1. Al3Co3Ti2 (space group P-4m2), (001) biaxial strain, ε_∥ = +1.5%, ε_⊥ = 0: DFT (PBE) theoretical band gap 0.00 eV
2. BrCu2N (space group C2): DFT (PBE) volume 17.2 Å³ per atom
3. AsMn2O6Sb (space group R3m), (0001) biaxial strain, ε_∥ = +3%, ε_⊥ = 0: DFT (PBE) mean distance to the nearest neighbour 1.948 Å, shortest distance from As to its first shell of neighbours 1.871 Å, longest distance from As to its first shell of neighbours 1.871 Å
4. GaInSSe, freestanding sheet, +1% equibiaxial in-plane strain: r2SCAN meta-GGA (remark: doubtful) hole mass (harmonic mean over directions) 0.336 m_e
5. P2SiSr (space group P3m1): DFT-LDA formation energy -0.17 eV per atom
6. Co5NbTa2Ti2 (space group P4/mmm): vdW-DF density of states within about 0.2 eV of the Fermi level 1.292 states/eV per atom
7. AlTc2 (space group I4/mmm), uniaxially strained by -0.75% along [001]: DFT (PBEsol) volume 13.7 Å³ per atom
8. MoSi (space group P2_13), -1.2% (110) biaxial strain: DFT (PBE) density 7.209 g/cm³, mean distance to the nearest neighbour 2.434 Å, shortest distance from Si to its first shell of neighbours 2.423 Å, longest distance from Si to its first shell of neighbours 3.043 Å, strain normal to the (110) plane 0.850 %
9. Pb2NbTiO6 (space group P4/mmm), +2% uniaxial strain along [110]: DFT (PBE) volume 13.2 Å³ per atom
10. W2SSeTe2 (space group P3m1): rev-vdW-DF2 volume 22.2 Å³ per atom
11. Fe4Ni3Pt (space group C2/m), +2% (001) biaxial strain: DFT (PBEsol) longest distance from Pt to its first shell of neighbours 2.591 Å, strain normal to the (001) plane -1.181 %
12. AgCu5I6 (space group Pm), uniaxially strained by +1.5% along [010]: HSE06+D3(BJ) theoretical band gap 2.48 eV
13. cubic BaZrO3 (space group Pm-3m), +1% uniaxial strain along [111]: DFT (PBEsol) volume 14.7 Å³ per atom; vs measured: unstrained BaZrO3 (Pm-3m): volume 14.73 Å³/atom (diffraction)
14. Au (space group Fm-3m): MS2 elastic constant C44 36.57 GPa, Poisson's ratio (Hill average) 0.434, longitudinal speed of sound in a polycrystal 3.304 km/s, transverse speed of sound in a polycrystal 1.127 km/s, elastic Debye temperature 148.7 K; vs measured: C44 42 GPa (fcc), Poisson's ratio 0.42 (hard drawn), longitudinal speed of sound 3.24 km/s (approximate), transverse speed of sound 1.2 km/s (approximate), Debye temperature 165 K (fcc, 0 K, calorimetric)
15. NaSbP2 (space group Fd-3m): DFT (PBE) volume 46.9 Å³ per atom
16. AlBP2 (space group P-4m2), under +4.5% shear between [110] and [001]: DFT (PBEsol) energy relative to the unstrained cell 8.643 meV/atom, shear stress 3.913 GPa